Computed values

Calculations on ordered Sn0.5Ge0.5Se2 (P-3m1) with PBE+D3 yield a calculated Eg of 0.00 eV.

Calculations on cubic perovskite PbSnO3 (Pm-3m) (at 9 GPa) with HSE (remark: doubtful: the step to a band edge, which was taken from another method's bands, may not hold here) yield a calculated Eg of 3.37 eV. Experimentally, PbSnO3 (Fd-3m) at ambient pressure has a band gap of 2.8 eV (powder, UV-vis diffuse reflectance).

Calculations on Zn3CdMg2O6 (Cm) (-2.25% [001] uniaxial strain, lateral dimensions fixed) with LDA yield a calculated Eg of 1.16 eV.

With GGA-PBE, we obtain for PdCaCl6 (R-3) a calculated Eg of 1.12 eV.

Calculations on TaLi2SbO6 (R-3) with HSE06@PBE yield a calculated Eg of 4.94 eV.

Calculations on ZnAu2SiSe4 (I-4) with GGA-PBEsol yield a calculated Eg of 0.00 eV.

Calculations on wurtzite AlAs (P6_3mc) (under +1.5% shear between [0001] and [11-20]) with HSE06@PBE (remark: doubtful: the k-points may have missed a band edge, or a crossing of bands) yield a calculated Eg of 2.39 eV. Measurements on unstrained AlAs (zinc blende, F-43m) find a band gap of 2.1 eV (photoresponse of surface barrier contact).

Calculations on Sc2YN3 (P2_1/m) with r²SCAN yield a calculated Eg of 0.42 eV.

With GGA-PBE, we obtain for AlGe2TaO6 (Fm-3m) (under 2.5 GPa pressure) a calculated Eg of 2.04 eV.

With PBE+D3, we obtain for rock-salt NaBr (Fm-3m) a calculated Eg of 4.17 eV. As measured, it has a band gap of 7.7 eV (single crystal).

With rev-vdW-DF2, we obtain for Ag2ReCl6 (R-3) (biaxial ε∥ = -0.8%, (0001) plane) a calculated Eg of 0.48 eV.

Calculations on a free-standing 2D crystal of SnS with HSE06@PBE yield a calculated Eg of 1.98 eV.

Calculations on CdZnAl4O8 (F-43m) with PBE0 yield a calculated Eg of 5.74 eV.

With GGA-PBEsol, we obtain for CSi7 (R3) (biaxial ε∥ = +0.8%, (0001) plane) a calculated Eg of 0.00 eV.

Calculations on AlB2N2P (P3m1) with GGA-PBEsol yield a calculated Eg of 0.56 eV.

Calculations on In2Ag2SSe3 (C2) (-2.25% [100] uniaxial strain, lateral dimensions fixed) with GGA-PBE yield a calculated Eg of 0.17 eV.